Calculated properties

formula; space group; case; experiment; theory; remark; theoretical bandgap energy [eV]
ScZr₄Tl; #65; -; -; HSE06 hybrid DFT; -; 0.00
Bi5SbWO12; P1; +4.5% biaxial strain in the (010) plane; -; HSE06 hybrid DFT; -; 3.42
PtAu2Cu4; I4/mmm; -; -; r2SCAN+SOC; -; 0.00
MgHfO₃; #63; -; -; DFT (PBEsol); -; 3.36
KNbO₃; #38; -; -; DFT (PBEsol); -; 1.96
MgPb₂S₂Se; #139; -; -; HSE06 hybrid DFT; -; 1.57
LaCu2Si; R-3m; -; -; HISS; -; 0.00
Sc₂Zn₃Al; #8; -; -; HSE06 hybrid DFT; -; 0.00
Sr2PbO4-type Cd₂SnO₄; -; -1.2% biaxial strain in the (100) plane; -; HSE06 hybrid DFT; -; 2.13
BeHg4S5; I-4; -; -; HSE06 hybrid DFT; -; 1.19
FrLaS₂; #194; -; -; HSE06 hybrid DFT; -; 3.38
Cu₃VSSe₃; #160; -; -; HSE06 hybrid DFT; -; 1.77
monoclinic WP₂; -; -; WP2 (Cmc21): band gap = 0 eV (a metal, no gap); DFT-LDA; -; 0.00
BaCaAuP; #216; -; -; PBEsol0; -; 1.40
TiSSe; #31; -; -; rev-vdW-DF2; -; 0.00
TaTiNb₄Si₄; #83; +0.5% biaxial strain in the (001) plane; -; HSE03; -; 0.00
Cs₄Sn₃PbSb₄; #156; -0.8% biaxial strain in the (10-10) plane; -; DFT (PBEsol); -; 0.37
ZrS2; P21/m; -; ZrS2 (1T octahedral layered, P-3m1): band gap = 1.68 eV; DFT (PBEsol); -; 0.77
CsKNa₂S₂; #99; -; -; HSE06 hybrid DFT; -; 3.33
1T-HfSe₂; -; -1% uniaxial strain along [0001]; unstrained HfSe2 (CdI2-type layered hexagonal, P-3m1): band gap = 1.22 eV (single crystal, 300 K, optical absorption); sX-LDA; -; 0.70
Ti4PAsBiSb; P2/m; +3% biaxial strain in the (001) plane, other dimensions held; -; HISS+SOC; -; 0.00
BaCaAu₂Zn₂; #164; -; -; optB88-vdW; -; 0.00
cubic V₃Si; -; -3% uniaxial strain along [110]; unstrained V3Si (Pm-3n): band gap = 0 eV (a metal, no gap); MS-PBEl; -; 0.00
ZrGe2O6; P-31m; -; -; HSE06 hybrid DFT; -; 5.33
Eu2PdCuP2; P-6m2; -; -; DFT (PBEsol); -; 0.00
TlIn₃H₄Se₄; #1; on the lattice of TlIn3H4S4; -; r2SCAN+D3(BJ); -; 2.00
RbYS₂; #194; +2.25% biaxial strain in the (10-10) plane; RbYS2 (R-3m): band gap = 4.04 eV (doped, band edge in photoluminescence excitation); HSE06 hybrid DFT; -; 3.29
TiMo₅IrAg; #25; -; -; HSE03; -; 0.00
Mg₃VO₄; #65; -; -; r2SCAN+SOC; not the ground state; 0.91
KRhF₆; #148; at 15 GPa; -; HSE06 hybrid DFT; doubtful; 1.72
SrAg₂Se₂; #164; -; -; HSE06 hybrid DFT; -; 1.45
CoO; #131; on the lattice of CrO; -; PBEsol+SOC; -; 0.00